DFT results

rev-vdW-DF2 predicts that NbS2 (space group #164) (remark: without LO-TO splitting) has a maximum zone-center phonon frequency (no LO-TO splitting) of 393 1/cm. As measured, NbS2 (3-layer polytype, R3m) has a highest zone-centre phonon of 450 cm⁻¹ (Raman spectroscopy). PET-OMat-S+D3(BJ) (machine-learned potential) gives alpha-quartz SiO2 (space group P3121) (-1% biaxial strain in the (0001) plane) (remark: without LO-TO splitting) a maximum zone-center phonon frequency (no LO-TO splitting) of 1128 1/cm. In experiments on unstrained SiO2 (P3221), the highest zone-centre phonon is 1157 cm⁻¹ (1.5 K, infrared reflectivity fit). PBEsol predicts that alpha-GaLiO2 (uniaxial strain ∥ [0001]: -0.5%) (remark: without LO-TO splitting) has a maximum zone-center phonon frequency (no LO-TO splitting) of 567 1/cm. PET-OMAD-S (machine-learned potential) gives a sheet of GaAs (remark: without LO-TO splitting) a maximum zone-center phonon frequency (no LO-TO splitting) of 312 1/cm. MACE-MPA-0 (machine-learned potential) predicts that VC (space group P-6m2) (-1% biaxial strain in the (0001) plane) (remark: without LO-TO splitting) has a maximum zone-center phonon frequency (no LO-TO splitting) of 506 1/cm. r2SCAN gives zinc-blende BP (space group F-43m) (remark: without LO-TO splitting) a maximum zone-center phonon frequency (no LO-TO splitting) of 818 1/cm. In the lab, it shows a highest zone-centre phonon of 794 cm⁻¹ (zinc blende, 300 K, Raman scattering). GFN1-xTB (tight binding) gives a 2D sheet of NbS4W (remark: without LO-TO splitting) a maximum zone-center phonon frequency (no LO-TO splitting) of 412 1/cm. PBEsol gives AlB2-type YB2 (space group P6/mmm) (remark: without LO-TO splitting) a maximum zone-center phonon frequency (no LO-TO splitting) of 624 1/cm. PET-OMat-S (machine-learned potential) gives NiPbTh (space group #189) (remark: without LO-TO splitting) a maximum zone-center phonon frequency (no LO-TO splitting) of 155 1/cm. PBE gives Li2OSeZn (space group #123) (remark: without LO-TO splitting) a maximum zone-center phonon frequency (no LO-TO splitting) of 490 1/cm. PBEsol+D3(BJ) gives KI (space group Fm-3m) (-1.5% uniaxial strain along [110]) (remark: without LO-TO splitting) a maximum zone-center phonon frequency (no LO-TO splitting) of 120 1/cm. As measured, KI (Fm-3m) has a highest zone-centre phonon of 101 cm⁻¹ (film, far-infrared transmission). PET-MAD-S 1.6 (machine-learned potential) gives In5PAs4 (space group R3m) (remark: without LO-TO splitting) a maximum zone-center phonon frequency (no LO-TO splitting) of 311 1/cm.